Simulation summary

Crystal  Symmetry  Case  Method  Remark  Result  lab value
ordered MoSe₀.₅Te₁.₅  P3m1  +1% uniaxial deformation along [112̄0]  PBE+D3(BJ)  -  energy relative to the unstrained structure 0.926 meV/atom; uniaxial stress (tension positive) 1.291 GPa  -
cubic GeTe  Fm-3m  -  PET-OMat-S (machine-learned potential)  -  atomic volume 27.0 Å^3/atom  volume 26.81 Å³/atom (diffraction)
RuCo₂NiSi₈  Cmmm  -  LDA  -  electronic DOS in a window of about ±0.4 eV centered on the Fermi energy 0.341 states/eV per atom  -
CaIn₂Se₄  I4̄2m  -  PBEsol  doubtful: it includes the strain energy of another functional's geometry  formation enthalpy -0.82 eV atom⁻¹  -
rhombohedral BiI₃  -  -  PBE+D3  -  computed bandgap energy 2.38 eV  band gap 1.73 eV
Mo₃Si₅C₈  P3m1  biaxial ε∥ = +1%, (101̄0) plane  r²SCAN  -  unit-cell edge length c 21.95 Å; ρ_calc 4.752 g/cc; mean NN distance 1.919 Å; shortest C nearest-neighbour distance 1.870 Å; longest C bond length in the first coordination shell 2.148 Å; ε⊥ (normal to the (101̄0) plane) -0.803 %  -
elpasolite Cs₂LiLuCl₆  -  at 1.5 gigapascals  PBEsol  -  computed lowest direct bandgap 5.114 eV  -
double perovskite Cs₂NaBiI₆  -  biaxial ε∥ = +0.75%, (111) plane  HSE06@PBE  -  computed lowest direct bandgap 3.198 eV  -